DFT results

At the GGA-PBE level, the (010) facet of WCu (Cmme) (8.2 Å film) (remark: doubtful) shows a N(EF) of 0.683 states/eV per atom.
According to GGA-PBEsol, the (010) facet of PtNiSi2 (Pmn2_1) (16.2 Å film) has a N(EF) of 0.437 states/eV per atom.
At the GGA-PBEsol level, the (10-11) surface of hexagonal Ag2O (P-3m1) (12.1 Å film) shows a N(EF) of 0.698 states/eV per atom.
According to GGA-PBE, a free-standing 2D crystal of TaMoSe4 (Cm) (1 layer) has a N(EF) of 0.548 states/eV per atom.
According to GGA-PBE, a (010)-oriented film of TaTiSi2 (about 10 Å thick (on the ordered crystal's own axes), with Hf for the outermost Ta) has a N(EF) of 0.725 states/eV per atom.
According to PBE+D3(BJ), a free-standing 2D crystal of SnCuO2 (P4mm) (2 layers) has a N(EF) of 0.250 states/eV per atom.
According to GGA-PBE, TiGe (P6_3/mmc) has a N(EF) of 0.244 states/eV per atom and an average vF of 3.394 10⁵ m/s.
According to RPBE, face-centered cubic cobalt metal has a N(EF) of 1.208 states/eV per atom, an average vF of 3.789 10⁵ m/s, a spin polarisation of the electronic states near the Fermi level of -73.50 % and a maximum spin magnetic moment on a single atom of 1.749 μB. When Co (cubic close-packed (fcc), nanocrystalline, Fm-3m) is measured, the ordered moment is 1.8 μB (film, 21.6 nm, for Co, 300 K, SQUID magnetometry).
At the LDA level, the (001) facet of TiAl2 (I4_1/amd) (6.0 Å film) shows a N(EF) of 0.342 states/eV per atom.
At the GGA-PBE level, the (100) facet of RuNiGe2 (P2_1) (4.8 Å film) shows a N(EF) of 0.450 states/eV per atom.
According to GGA-PBEsol, a (001)-oriented film of TaSi2 (tantalum disilicide) (about 8 Å thick, with Ge for the outermost Si) has a N(EF) of 0.617 states/eV per atom.
According to GGA-PBE, the (100) facet of PtNiGeSi (Pmn2_1) (5.3 Å film) has a N(EF) of 0.492 states/eV per atom.